Calculated properties

When orthorhombic BaGeO4Pb in P2_12_12_1, #19 is calculated with DFT-r2SCAN, the volume is 17.5 A^3/atom.
When monoclinic Co2Zr5 in C2/c, #15 is calculated with revTPSS, the volume is 19.3 A^3/atom.
We ran DFT-r2SCAN on CuInTe2 in I-42d and found that its volume is 30.3 A^3/atom. Experimentally, CuInTe2 (I-42d) has a volume of 29.33 Å³/atom (diffraction).
When monoclinic Cu2Sb2Sr in C2/m, #12 is calculated with DFT-r2SCAN, the volume is 22.7 A^3/atom.
When monoclinic O8SnTi3 in P2, #3 is calculated with DFT-r2SCAN, the volume is 10.7 A^3/atom.
When orthorhombic BaBiPd2 in Pnma, #62 is calculated with DFT-r2SCAN, the volume is 25.6 A^3/atom.
We ran DFT-r2SCAN on monoclinic BrH2NdO2 in P2_1/m, #11 and found that its volume is 13.6 A^3/atom.
We ran DFT-PBEsol on trigonal Bi4InTe7 in P-3m1, #164 and found that its volume is 32.8 A^3/atom.